DFT results

We ran PBEsol+DMFT on Fe$_{5}$B$_{2}$Ga [I4/mcm] (in the unit cell of Fe$_{5}$B$_{2}$Si) and found that its largest local d moment surviving at long times in the paramagnet is 0.957 μ_B, its maximum equal-time d-shell moment is 1.936 μ_B and its quasiparticle mass enhancement is 2.274.

When CaTaNO2 [P4/mmm] is calculated with SevenNet-l3i5 (machine-learned potential), the E$_{f}$ is -2.28 eV/atom.

We ran HSE06 on Ca$_{4}$Sn$_{2}$S$_{3}$O$_{5}$ [Pm] ((001)-plane biaxial strain: +1%, cell clamped out of plane) and found that its computed direct band gap is 1.858 eV, its strain energy is 2.010 meV per atom and its average in-plane stress (tensile positive) is 1.888 GPa.

When WAl2 [P6422] (at 2 GPa) is calculated with LAK, the volume is 15.3 Å³ per atom.

We ran HSE06 on BaTiS$_{4}$ [C2/c] and found that its computed direct band gap is 2.496 eV.

When ReMoPAs$_{3}$ [Cm] is calculated with HISS, the D(E) averaged from about 0.2 eV below to about 0.2 eV above E$_{F}$ is 0.366 states/eV per atom.

When Mg$_{3}$Pb$_{4}$S$_{7}$ [R$\bar{3}$m] (under 6 GPa) is calculated with MGGAC, the D(E) averaged from about 0.4 eV below to about 0.4 eV above E$_{F}$ is 0.047 states/eV per atom.

We ran r2SCAN on CdY2GaO [P4/mmm] and found that its volumetric mass density is 6.146 g/cm3, its average distance from each atom to its closest neighbor is 2.515 Å, its a-axis length is 4.620 Å, its c-axis length is 4.758 Å and its mean bond length between the Cd site and its 2 nearest neighbours is 2.379 Å.

We ran PBEsol on BaLaTi$_{2}$O$_{6}$ [P4/mmm] (under 5 GPa) and found that its volume is 12.0 Å³ per atom.

We ran HSE06 on Sc$_{4}$AuCu$_{2}$Zn [R$\bar{3}$m] and found that its elastic stiffness coefficient c$_{33}$ is 172.9 GPa, its elastic stiffness coefficient c$_{44}$ is 42.68 GPa, its VRH Poisson's ratio is 0.276, its longitudinal sound speed in the polycrystalline material is 4.904 km/s, its polycrystalline shear wave velocity is 2.728 km/s and its Debye temperature from elastic constants is 342.9 K.

When Cu$_{5}$Co$_{7}$ [P3m1] is calculated with EAM (force field), the volume is 11.5 Å³ per atom.

We ran HSE06+D3 on C$_{36}$H$_{30}$O$_{6}$ [P$\bar{1}$] and found that its a-axis length is 5.030 Å, its cell parameter along the b axis is 7.456 Å, its c-axis length is 19.69 Å, its volumetric mass density is 1.357 g/cm3 and its average distance from each atom to its closest neighbor is 1.173 Å.

We ran HSE12s on NiPt2Cu3 [Pmmm] and found that its computed electronic band gap is 0.00 eV.

When HgI (I4/mmm) is measured, the band gap is 2.37 eV (at 300 K, by optical absorption, on a single crystal). When HgI [Pm$\bar{3}$m] (under 0.5 GPa) is calculated with HSE06+D3(BJ), the computed electronic band gap is 0.00 eV.

We ran PET-OMat-S (machine-learned potential) on CaLa5S8 [I-4] (remark: without LO-TO splitting) and found that its top zone-centre optical mode is 266 cm-1.

When In$_{3}$Ga$_{3}$NSb$_{5}$ [Pmm2] is calculated with r2SCAN, the spectral reflectance at 589 nm is 69.24 %, the refractive index n (λ = 589 nm) is 2.544, the extinction coefficient k at 589 nm is 4.530 and the extinction coefficient k at 193 nm is 2.154.

Experiment gives SiO2 (Fd-3m) a volume of 15.04 Å³/atom (diffraction). We ran PBEsol on ideal beta-cristobalite SiO$_{2}$ and found that its volume is 17.1 Å³ per atom.

When Ni$_{3}$O$_{8}$ [R$\bar{3}$] is calculated with MACE-MPA-0 (machine-learned potential), the elastic stiffness coefficient c$_{44}$ is 75.85 GPa, the VRH Poisson's ratio is 0.238, the longitudinal sound speed in the polycrystalline material is 7.032 km/s, the polycrystalline shear wave velocity is 4.121 km/s and the Debye temperature from elastic constants is 639.4 K.

When Zr$_{5}$PtFe$_{4}$ [P4/mmm] (NM calculation) is calculated with LDA, the computed electronic band gap is 0.00 eV.

When VGaF3 [Pm-3m] (+1% biaxial strain in the (001) plane) is calculated with HSE06, the maximum local spin moment is 2.418 μ_B, the strain energy is 1.489 meV per atom and the average in-plane stress (tensile positive) is 1.635 GPa.

When Si4GeSn3 [P3m1] (+0.8% biaxial strain in the (0001) plane) is calculated with r2SCAN, the computed electronic band gap is 0.00 eV.

We ran MEAM (force field) on Cr$_{8}$Co [I4/mmm] (biaxial ε$_{∥}$ = +4.5%, (001) plane) and found that its volume is 12.4 Å³ per atom.

We ran AM05 on Ca2Ag2PbSn3 [Cm] (at 0.5 GPa) and found that its volume is 24.9 Å³ per atom.

We ran LAK on W2FeB2 [P4/mbm] and found that its D(E) averaged from about 0.2 eV below to about 0.2 eV above E$_{F}$ is 0.411 states/eV per atom, its spin polarization ratio near the Fermi energy is 16.99 % and its maximum local spin moment is 2.450 μ_B.